orthorhombic Ni5SnO4(BO3)2 (Pnma); HSE06; computed band gap: 4.3 eV
tetragonal CuAgZn2 (P4/mmm); r²SCAN; permittivity at 633 nm (ε1): -14; permittivity at 633 nm (ε2): 3.1
trigonal SrIn2GeSi (P3m1); r²SCAN; absorption of a small sphere in water (400 to 700 nm): 7.8 μm²/μm³; absorption of a small sphere in water (700 to 1350 nm): 1.4 μm²/μm³
monoclinic Mg13Ir (C2/m); r²SCAN; elastic constant (C11): 94.6 GPa; elastic constant (C12): 27.6 GPa; elastic constant (C13): 32.4 GPa; elastic constant (C22): 73.1 GPa; elastic constant (C23): 35.1 GPa; elastic constant (C33): 81.8 GPa
pseudowollastonite-type SrGeO3 (C2/c); r²SCAN; distance to the next valence band: 0.00 eV
monoclinic CuAsF5 (C2/c); r2SCAN+U+rVV10; magnetic moment: 0.0 μB per atom
CsFeO2 (Fd-3m); r2SCAN+U; largest spin moment within a sphere: 3.64 μB; vs expt.: CsFeO2 (Pbca): ordered moment 3.9 μB (for Fe, neutron powder diffraction)
Hf2Co (Pnma); r²SCAN; absorption of a small sphere in water (400 to 700 nm): 10 μm²/μm³; absorption of a small sphere in water (700 to 1350 nm): 4.2 μm²/μm³